DFT results

Sr2PbF6 in Immm, No. 71 by r²SCAN shifted to the HSE06 gap => refractive index along the a axis at 589 nm 1.60, real part of the refractive index for E ∥ b at 589 nm 1.60, n (E ∥ c, λ = 589 nm) 1.61
Cs3Pd2Br7 in I4/mmm by r²SCAN+rVV10 shifted to the HSE06 gap => ordinary-ray index of refraction at a wavelength of 589 nm 2.61, n (E ∥ c, λ = 589 nm) 2.35
CsNiVBr6 in C2 by r²SCAN+U+rVV10 shifted to the HSE06 gap => refractive index (589 nm, 16° from c) 1.87, 589 nm refractive index along an indicatrix axis inclined at 16° to a 1.94, real part of the refractive index for E ∥ b at 589 nm 1.94
Na2MnGeSe4 in I-4, No. 82 by r²SCAN+rVV10 shifted to the HSE06 gap => ordinary-ray index of refraction at a wavelength of 589 nm 2.50, n (E ∥ c, λ = 589 nm) 2.38
titanium niobium oxide (TiNb2O7) in Cm, No. 8 by r²SCAN shifted to the HSE06 gap => 589 nm refractive index along an indicatrix axis inclined at 15° to a 2.26, refractive index (589 nm, 45° from c) 2.28, real part of the refractive index for E ∥ b at 589 nm 2.32; vs observed: TiNb2O7 (alloy, C2/m): refractive index = 2.37 (at 589 nm, spectroscopic ellipsometry)
FrSb2 in C2/m by r²SCAN+rVV10 shifted to the HSE06 gap => 589 nm refractive index along an indicatrix axis inclined at 22° to a 3.03, refractive index (589 nm, 38° from c) 3.80, real part of the refractive index for E ∥ b at 589 nm 4.63
Rb2CoH5 in P4/mmm, No. 123 by r²SCAN shifted to the HSE06 gap => ordinary-ray index of refraction at a wavelength of 589 nm 1.71, n (E ∥ c, λ = 589 nm) 1.77
InGeSe3 in P-31m, No. 162 by r²SCAN+rVV10 shifted to the HSE06 gap => ordinary-ray index of refraction at a wavelength of 589 nm 3.54, n (E ∥ c, λ = 589 nm) 3.08
AcCdPO in P4/nmm by r²SCAN shifted to the HSE06 gap => ordinary-ray index of refraction at a wavelength of 589 nm 3.31, n (E ∥ c, λ = 589 nm) 3.00
Sr8As5Br in I-4 by r²SCAN+rVV10 shifted to the HSE06 gap => ordinary-ray index of refraction at a wavelength of 589 nm 3.33, n (E ∥ c, λ = 589 nm) 3.52
BaMgO2 in P3121, No. 152 by r²SCAN shifted to the HSE06 gap => ordinary-ray index of refraction at a wavelength of 589 nm 1.83, n (E ∥ c, λ = 589 nm) 1.84
CuGa6Sb7Te8Cl24 in P-1, No. 2 by r²SCAN+rVV10 shifted to the HSE06 gap => refractive index (589 nm, 51° from c) 2.48, 589 nm refractive index along an indicatrix axis inclined at 43° to a 2.61, real part of the refractive index at 589 nm with the electric field 54° off the b axis 2.81
RbTe3 in C2/m, No. 12 by r²SCAN+rVV10 shifted to the HSE06 gap => refractive index along the a axis at 589 nm 1.67, refractive index n for 589 nm light polarised normal to (001) 1.93, real part of the refractive index for E ∥ b at 589 nm 5.26
Ag2HgGeTe2Se2 in C2 by r²SCAN+rVV10 shifted to the HSE06 gap => 589 nm refractive index along an indicatrix axis inclined at 21° to a 3.15, real part of the refractive index for E ∥ b at 589 nm 3.18, refractive index (589 nm, 46° from c) 3.51
Sr2CrO5 in C2/m by r²SCAN shifted to the HSE06 gap => 589 nm index of refraction with vibration direction approximately normal to (100) 2.19, real part of the refractive index for E ∥ b at 589 nm 2.22, refractive index (589 nm, 7° from c) 2.29
Na4Fe3AlO8 in P1, No. 1 by r²SCAN+U shifted to the HSE06 gap => refractive index (589 nm, 17° from c) 1.79, 589 nm refractive index along an indicatrix axis inclined at 13° to a 1.80, real part of the refractive index at 589 nm with the electric field 21° off the b axis 1.81